Crystal, Space group, System, experimental value, Theory, Remark, Result
tetragonal K2HI, "P4/mmm, tetragonal", at 1 GPa, -, PBEsol, -, electron effective mass 0.48 m_e
hexagonal ordered Ge0.5Sn0.5O2, "P6_3mc, hexagonal", -, -, r2SCAN, -, density 2.891 g/cm³; mean distance to the nearest neighbour 1.751 Å; lattice constant a 5.922 Å; lattice constant c 9.658 Å; mean distance from the Sn site to its 4 nearest neighbours 1.905 Å
CaCdZn10, P6/mmm, +2.4% uniaxial strain along [11-20], -, MACE-MPA-0 (machine-learned potential), -, volume 17.5 Å³/atom
rhombohedral NiMgO2, "R-3m, rhombohedral", -2.4% biaxial strain in the (0001) plane, -, PW91, -, electron effective mass 1.88 m_e
orthorhombic Pt3Ta, "Pmmn, orthorhombic", "-3% biaxial strain in the (001) plane, other dimensions held", -, EAM (force field), -, "energy relative to the unstrained cell 45.92 meV/atom; mean in-plane stress, positive in tension -16.51 GPa"
Mg5Zn3S8, R3m, -, -, PBE, -, hole mass (harmonic mean over directions) 0.960 m_e
GeSi3, Cm, +0.5% uniaxial strain along [100], -, PBEsol, -, theoretical smallest direct gap 0.571 eV
monoclinic Ni3Pd2PtSi3, "Pm, monoclinic", -2% biaxial strain in the (001) plane, -, PBE, -, volume 13.0 Å³/atom
tetragonal Ru2HfY, "P4/mmm, tetragonal", -3.6% biaxial strain in the (001) plane, -, PBE, -, strain normal to the (001) plane 2.919 %
MgSn5O6, Cm, -, -, SCAN, doubtful: it includes the strain energy of another functional's geometry, formation energy -1.57 eV/atom
Al6P3As2Sb, P3m1, -, -, PET-OMAD-S (machine-learned potential), -, elastic constant C44 29.26 GPa; Poisson's ratio (Hill average) 0.294; Vickers hardness (empirical estimate) 5.076 GPa; longitudinal speed of sound in a polycrystal 5.972 km/s; transverse speed of sound in a polycrystal 3.224 km/s; elastic Debye temperature 379.4 K
CaMgB8, Pmn21, -, -, PET-OMat-S (machine-learned potential), -, formation energy -0.18 eV/atom
ZnSnO2, P4mm, -, -, MACE-MPA-0+D3(BJ) (machine-learned potential), -, volume 16.5 Å³/atom
orthorhombic NiFe2B3, "Cmcm, orthorhombic", -, -, LDA, -, theoretical band gap 0.00 eV
cubic AgAuMg2, "Fm-3m, cubic", +3% biaxial strain in the (111) plane, -, LDA, -, volume 17.4 Å³/atom
cubic CoZn, "Pm-3m, cubic", -, -, LDA, -, bulk modulus 217 GPa
tetragonal CuIn2O4, "I4/mmm, tetragonal", -, volume 13.51 Å³/atom (diffraction), PBEsol, -, volume 11.5 Å³/atom
tetragonal CdPbSSe, "P4/mmm, tetragonal", -, -, PET-OMat-S (machine-learned potential), -, elastic constant C44 18.69 GPa; Poisson's ratio (Hill average) 0.285; longitudinal speed of sound in a polycrystal 3.549 km/s; transverse speed of sound in a polycrystal 1.946 km/s; elastic Debye temperature 218.8 K
cubic SbK3, -, -, "band gap 1.4 eV (cubic, p-type)", HSE03, -, theoretical band gap 1.16 eV
trigonal Zr2N2S, "P-3m1, trigonal", -, volume 14.43 Å³/atom (diffraction), PBEsol, -, volume 14.3 Å³/atom
Ge5Si3, P3m1, -0.5% uniaxial strain along [11-20], -, PW91, -, "energy relative to the unstrained cell 0.244 meV/atom; uniaxial stress, positive in tension -0.686 GPa"
monoclinic ordered In0.6Ga0.4, "C2/m, monoclinic", -, -, MACE-MPA-0 (machine-learned potential), doubtful; without LO-TO splitting, highest zone-center phonon 116 cm-1
Ge2SSe, -, "sheet, +4% biaxial strain in its plane", -, PBEsol, -, lowest optical phonon at the zone centre (negative if imaginary) 72.61 cm⁻¹
fluorite-type barium bromide, -, -, BaBr2 (Pnma): refractive index 1.793 (at 589 nm), PBEsol, -, lowest optical phonon at the zone centre (negative if imaginary) 97.21 cm⁻¹; mean electronic relative permittivity 3.420; long-wavelength refractive index (mean over directions) 1.849; birefringence (extraordinary less ordinary index) 0.000
tetragonal AlZn2LaAs, "P4/nmm, tetragonal", -, -, PBE, -, density 5.950 g/cm³; mean distance to the nearest neighbour 2.697 Å; lattice constant a 4.567 Å; lattice constant c 9.945 Å; mean distance from the Al site to its 5 nearest neighbours 2.578 Å
trigonal In5GaP3As3, "P3m1, trigonal", -, -, r2SCAN, -, density 5.090 g/cm³; mean distance to the nearest neighbour 2.549 Å; lattice constant a 4.185 Å; lattice constant c 20.68 Å; mean distance from the In site to its 4 nearest neighbours 2.582 Å
hexagonal WC, P-6m2, +2.4% shear strain between [1-100] and [11-20], -, r2SCAN, without LO-TO splitting, highest zone-center phonon 626 cm-1
monoclinic Mn2P2S3Se3, "Cm, monoclinic", -, -, LDA, -, magnetic moment 0.00 μB/atom
15R-ZnS, R3m, +0.5% uniaxial strain along [1-100], "unstrained ZnS (15-layer polytype, R3m): volume 19.85 Å³/atom (diffraction)", Stillinger-Weber (force field), -, volume 19.8 Å³/atom
monoclinic silica, "Cc, monoclinic", -, "SiO2 (P42/mnm): optical gap 8.75 eV (single crystal, 290 K, optical absorption threshold)", HSE06@PBE, -, theoretical smallest direct gap 7.424 eV
WMoN2, Pmc21, -3% biaxial strain in the (100) plane, -, PBEsol, -, volume 9.5 Å³/atom
ScIn3N4, P-43m, -, -, PBE+D2, -, birefringence (extraordinary less ordinary index) 0.000